Within PBEsol, Ti2MoN3 (space group No. 139) (at 8 GPa) is found to have a cell parameter a of 2.972 Å, a cell length c of 12.61 Å, a density of 6.971 g/cm^3, an average nearest-neighbor distance of 2.082 Å, a shortest center-to-vertex distance in the N coordination polyhedron of 2.076 Å and a d_max from N to its first coordination shell of 2.143 Å.
Within PBE, a sheet of ordered Sn0.5Ge0.5S2 (+2% uniaxial strain in its plane, at right angles to a shortest lattice vector) is found to have a ΔE vs. the undeformed cell of 3.055 meV per atom and an in-plane uniaxial stress (+ tensile, − compressive) of 1.390 N/m.
GeSi2O6 (space group C2) (+1.5% biaxial strain in the (100) plane) was studied in PBE (remark: doubtful), where its hole eff. mass (directional harmonic avg.) equals 3.729 m₀.
CuMnSb (space group No. 119) (-1% biaxial strain in the (001) plane) was studied in PBE, where its atomic volume equals 18.7 Å³ per atom.
Sr2RuNbO6 (space group No. 123) was studied in SevenNet-l3i5 (machine-learned potential), where its bulk modulus equals 165 GPa.
SrInAlO4 (space group R3m) was studied in MACE-MPA-0 (machine-learned potential), where its min. optical phonon freq. at Γ (imag. as negative) equals 66.92 1/cm.
Within PBE, ordered Hf0.25Zr0.5Ti0.25O2 (space group No. 6) is found to have an electron effective mass m* of 1.26 m₀.
Sr2InTaO6 (space group No. 12) was studied in PBE, where its density equals 6.808 g/cm^3, its average nearest-neighbor distance equals 2.123 Å, its cell parameter a equals 10.01 Å, its b-axis lattice constant equals 5.804 Å, its cell length c equals 5.832 Å and its angle between the a and c axes of the conventional cell equals 125.3 deg.
ScZnAlC2 (space group No. 115) (at 6 GPa) was studied in PBEsol, where its ΔV/V equals -4.262 %.
NaOH (space group No. 57) was studied in PBE, where its density equals 2.195 g/cm^3, its average nearest-neighbor distance equals 1.439 Å, its cell parameter a equals 3.199 Å, its b-axis lattice constant equals 6.041 Å, its cell length c equals 6.262 Å and its shortest Na nearest-neighbor distance equals 2.365 Å. In the lab, NaOH (Cmcm) shows a density of 2.03 g/cm³.
AgCuGa2Se4 (space group No. 82) was studied in PBEsol (remark: doubtful: the gap is so narrow that the bands may be crossed or inverted), where its calculated band gap Eg equals 0.08 eV.
Within PBEsol, MnFeTe2 (space group P-3m1) is found to have a calculated band gap Eg of 0.00 eV.
Al was studied in r²SCAN, where its average DOS within approximately ±0.2 eV of the Fermi level equals 0.356 states/eV per atom, its average electron speed at the Fermi level equals 15.29 10⁵ m/s, its VRH shear modulus G equals 44.46 GPa, its modulus of elasticity (Hill average) equals 115.1 GPa, its elastic tensor component C11 equals 144.8 GPa and its elastic tensor component C12 equals 67.15 GPa. In experiments on it, the shear modulus is 27.2 GPa (A1 (fcc), polycrystal), the Young's modulus is 69 GPa (bulk), the C11 is 112 GPa (single crystal, 293 K) and the C12 is 61 GPa (fcc, single crystal, 298 K).
Within LDA, CrNbC (space group No. 10) is found to have a density of 7.612 g/cm^3, an average nearest-neighbor distance of 2.000 Å, a cell parameter a of 4.588 Å, a b-axis lattice constant of 2.959 Å, a cell length c of 5.061 Å and an angle between the a and c axes of the conventional cell of 94.89 deg.
Within GFN1-xTB (tight binding), ZrTi3O8 (space group P1) (-1% biaxial strain in the (001) plane) (remark: doubtful: it relaxed to a cell whose proportions differ from the given one's by over 8%) is found to have a calculated band gap Eg of 2.10 eV.
L10 PdZn (+1.6% uniaxial strain along [001], other dimensions held) was studied in rVV10 (remark: without LO-TO splitting), where its maximum zone-center phonon frequency (no LO-TO splitting) equals 185 1/cm.
Ta (space group Im-3m) was studied in PBE, where its bulk modulus equals 198 GPa. Measurements on Ta (Im-3m) find a bulk modulus of 191 GPa (bcc).
Within GFN1-xTB (tight binding), B6N5Sb (space group No. 189) (remark: without LO-TO splitting) is found to have a maximum zone-center phonon frequency (no LO-TO splitting) of 1384 1/cm.
AgH4BiO4 (space group No. 10) was studied in PBE+D3(BJ), where its enthalpy of formation equals -0.86 eV per atom.
Within r²SCAN, SiO2 (space group No. 182) (+1.5% biaxial strain in the (11-20) plane) is found to have a ΔE vs. the undeformed cell of 4.349 meV per atom and an average in-plane stress (σxx + σyy)/2 (tensile > 0) of 2.888 GPa.
Within PBEsol, CuAgIn5Sn (space group P4mm) (at 0.5 GPa) (remark: doubtful) is found to have an average DOS within approximately ±0.2 eV of the Fermi level of 0.345 states/eV per atom.
Within PBEsol, ordered Sn0.4Ge0.6Te (space group No. 12) (+1% biaxial strain in the (001) plane) is found to have an atomic volume of 28.2 Å³ per atom.
Within EAM (force field), CoCu (space group P-6m2) is found to have a min. optical phonon freq. at Γ (imag. as negative) of 118.1 1/cm.
Within PBEsol, Ge (space group I4/mmm) (remark: doubtful) is found to have an elastic tensor component C44 of 38.72 GPa, an isotropic Poisson ratio (VRH) of 0.254, a HV (empirical estimate) of 5.495 GPa, a longitudinal sound velocity vl (polycrystalline) of 4.704 km s⁻¹, a polycrystalline transverse sound velocity of 2.702 km s⁻¹ and a θD^el of 308.9 K. In the lab, Ge (Fd-3m) shows a Poisson's ratio of 0.207 (isotropic average of measured elastic constants), a microindentation hardness of 800 kgf/mm² (single crystal), a longitudinal speed of sound of 5.4 km/s and a transverse speed of sound of 3.26 km/s. In the lab, Ge (phase not stated) shows a Debye temperature of 374 K (low temperature limit).
InB5N6 (space group P3m1) was studied in RPBE+D3, where its average DOS within approximately ±0.4 eV of the Fermi level equals 0.139 states/eV per atom.
Within optB88-vdW, CdPtAgGa (space group No. 216) (on the lattice of InPtAgGa) is found to have an average DOS within approximately ±0.2 eV of the Fermi level of 0.373 states/eV per atom and an average electron speed at the Fermi level of 9.033 10⁵ m/s.
BaFe2Cr2O8 (space group No. 148) was studied in PBE+U, where its max. atomic spin moment ms equals 4.250 μB.
Within HSE06@PBE, Mg3CdZn2S6 (space group No. 156) (on the lattice of Mg3CdZn2Se6) is found to have a calculated band gap Eg of 2.41 eV.
Within r²SCAN, In2YAlN4 (space group No. 1) is found to have a total-energy difference E − E(ordered I-4) of -4.361 meV per atom.
paraelectric LiNbO3 (space group No. 167) (+1% uniaxial strain along [1-100]) was studied in optB88-vdW (remark: doubtful), where its electron effective mass m* equals 0.57 m₀.
Within LAK, TaHf5C4Si2 (space group No. 164) is found to have an average DOS within approximately ±0.4 eV of the Fermi level of 0.254 states/eV per atom.
tetragonal K2SnCl6 (+1.2% biaxial strain in the (001) plane) was studied in PET-OMAD-S (machine-learned potential), where its atomic volume equals 27.9 Å³ per atom. When unstrained K2SnCl6 (P4/mnc) is measured, the volume is 27.61 Å³/atom (diffraction).